Simulation summary

Crystal & Symmetry & System & Functional & Remark & Calculated band gap [eV] & lab value \\
\hline
cadmium manganese chloride CdMnCl4 & - & ultrathin sheet & r2SCAN & - & 3.13 & - \\
ZnPTe3 & No. 148 & - & HSE03 & - & 1.06 & - \\
SnPbSSe & No. 6 & - & LDA & - & 0.46 & - \\
zinc-blende BP & F-43m & - & B3LYP & - & 2.77 & band gap = 2.0 eV (zinc blende) \\
MgCdSSe & No. 156 & under biaxial strain of +2.4% in the (10-10) plane, other dimensions fixed & WC & - & 1.05 & - \\
elpasolite Cs2LiLaCl6 & Fm-3m & - & SCAN & - & 5.29 & - \\
rock-salt LiF & - & under biaxial strain of +1% in the (001) plane, other dimensions fixed & GW (G0W0 from PBE) & - & 13.14 & unstrained LiF (NaCl structure, Fm-3m): band gap = 13.6 eV \\
isoferroplatinum (FePt3) & - & - & vdW-DF-C09 & not the ground state & 0.00 & - \\
molybdenum phosphide MoP & No. 194 & - & AM05 & - & 0.00 & MoP (P-6m2): band gap = 0 eV (a metal, no gap) \\
tungsten molybdenum nitride WMoN2 & No. 194 & -1.5% uniaxial strain parallel to [0001] & WC & - & 0.00 & - \\
MgGeO3 ilmenite & - & - & GW (G0W0 from PBEsol) & - & 6.28 & MgGeO3 (Pbca): optical gap = 5.68 eV (polycrystal, 295 K, diffuse reflectance) \\
Zn3SeTe2 & No. 156 & - & HSE06@PBE & - & 1.46 & - \\
Bi2GaSbTe6 & - & ultrathin sheet, using the Bi2InSbTe6 cell parameters & HSE03 & - & 0.92 & - \\
rutile TiO2 & - & P = 7.5 GPa & HSEsol & - & 3.26 & TiO2 (rutile, P42/mnm) at ambient pressure: band gap = 3.0 eV (bulk) \\
orthorhombic RuB2 & - & -2.4% [100] uniaxial strain, lateral dimensions fixed & revPBE & - & 0.00 & unstrained RuB2 (orthorhombic layered, puckered boron honeycomb, Pmmn): band gap = 0 eV (metallic, no gap) \\
Ge3Si7 & R3m & +2% biaxial strain in the (0001) plane & PBEsol & - & 0.28 & Si0.70Ge0.30 (alloy, amorphous): optical gap = 1.5 eV (film, hydrogenated (a-Si1-xGex:H)) \\
palladium nickel germanide PdNiGe2 & No. 26 & using the PdNiSi2 cell parameters & LDA & - & 0.00 & - \\
Rh-Cu compound RhCu & No. 187 & - & r2SCAN & - & 0.00 & - \\
titanium niobium silicide TiNbSi2 & No. 71 & under biaxial strain of +1% in the (001) plane, other dimensions fixed & PBE & - & 0.00 & - \\
magnesium zinc oxide MgZnO2 & No. 26 & +1% uniaxial strain parallel to [100] & PBE0@PBE & - & 4.59 & Mg0.5Zn0.5O (alloy): band gap = 4.5 eV (film) \\
diamond (C) & - & under biaxial strain of -1.5% in the (001) plane, other dimensions fixed & GW (G0W0 from PBE) & - & 5.41 & C (diamond, Fd-3m): band gap = 5.45 eV (undoped) \\
Co-Ni-Cu compound CoNi2Cu & No. 119 & - & LDA & - & 0.00 & - \\
SiGe & P-3m1 & - & PBEsol & - & 0.37 & Si0.5Ge0.5 (alloy, amorphous): optical gap = 1.43 eV (film, hydrogenated a-Si,Ge:H, about 50 at.% Ge, magnetron sputtered, Tauc plot) \\
Ga2Al3BP6 & No. 156 & - & PBE0@PBE & - & 2.09 & - \\